First-principles data

trigonal Zn2SSe (P3m1), biaxially strained by +2% in the (0001) plane / hybrid DFT (HSE06) / calculated energy gap: 2.39 eV
Sr4ScNbSe8 (C2/m) / DFT-PBEsol (remark: doubtful: it includes the strain energy of another functional's geometry) / formation energy per atom: -1.51 eV per atom
rhombohedral HgZnS2 (R3m), biaxially strained by -2.4% in the (11-20) plane / DFT-PBEsol / cell length c: 19.19 Å / density: 6.317 g/cc / mean nearest-neighbor separation: 2.352 Å / minimum distance from Zn to its nearest neighbors: 2.286 Å / largest Zn–ligand distance in the first coordination shell: 2.382 Å / εzz (z normal to the (11-20) plane): 2.536 %
α-quartz SiO2 (P3121), +2% uniaxial strain along [0001] / DFT-PBEsol / strain energy per atom: 1.149 meV/atom / longitudinal stress in uniaxial tension (+) or compression (−): 1.756 GPa
tetragonal Ba2ZrRuO6 (P4/mmm) / DFT (r2SCAN) / DOS within ~0.2 eV of EF: 0.218 states/eV per atom / spin polarization near EF: -77.71 %
hcp platinum / DFT-PBEsol / average volume per atom: 15.1 A^3/atom [observed: Pt (Fm-3m): volume = 15.09 Å³/atom (diffraction)]
Li6AsPO8 (P23) / rSCAN / direction-averaged hole mass mh (harmonic mean): 1.954 m0
trigonal LiMo3S6 (P-3m1), lattice parameters set to LiMo3Se6 values / PBE+D3(BJ) / DOS within ~0.2 eV of EF: 0.610 states/eV per atom
orthorhombic Hg3Ag3P2 (Pmmm) / DFT-PBEsol / calculated energy gap: 0.00 eV
hexagonal TiSSe (P-6m2), ordering with P-6m2 symmetry, 50% of pairs unlike / DFT-PBEsol (remark: doubtful) / DOS within ~0.4 eV of EF: 0.407 states/eV per atom
CoAuIn4 (R-3m), -1.2% biaxial strain in the (10-10) plane / CHGNet 0.3.0 (machine-learned potential) / strain energy per atom: 0.502 meV/atom / mean in-plane normal stress in the tension-positive convention: -0.295 GPa
orthorhombic CdZnSnO4 (Pmc21) / HSE06@PBE / calculated energy gap: 2.36 eV
trigonal Zn6SeS2Te3 (P31m), biaxially strained by +1.6% in the (0001) plane / PET-OMat-S (machine-learned potential) / strain energy per atom: 4.251 meV/atom / mean in-plane normal stress in the tension-positive convention: 1.625 GPa
rhombohedral FeNiSi4 (R-3m) / DFT-PBE / formation energy per atom: -0.37 eV per atom
trigonal Ge2Sn (P-3m1) / DFT (r2SCAN) / DOS within ~0.2 eV of EF: 0.036 states/eV per atom
Cu2NiSn (Fm-3m) / DFT (LDA) / formation energy per atom: 0.07 eV per atom [observed: Cu2NiSn (alloy, Fm-3m): formation enthalpy = -56.39 kJ/mol (298 K, tin solution drop calorimetry)]